Calculated properties

* ThPd5Ag2 [I4/mmm]: r²SCAN+rVV10 mean atomic volume 17 A^3/atom
* K4MgI6 [Im-3m]: r²SCAN+rVV10 mean atomic volume 44 A^3/atom
* monoclinic Ag₂HgS₂SnTe₂ [No. 5]: r²SCAN+rVV10 mean atomic volume 28 A^3/atom
* orthorhombic Ba₂GaTe₅Y [No. 36]: r²SCAN+rVV10 mean atomic volume 35 A^3/atom; vs lab value: volume 34.73 Å³/atom (153 K, diffraction)
* GdCu6O8Cl [Fm-3m]: r²SCAN mean atomic volume 12 A^3/atom
* Dy3CuSiS7 [P63]: r²SCAN mean atomic volume 20 A^3/atom
* AgZn2BO4 [I-42m]: HSE06 mean atomic volume 10 A^3/atom
* tetragonal AsRh₄Zn₃ [No. 123]: r²SCAN mean atomic volume 13 A^3/atom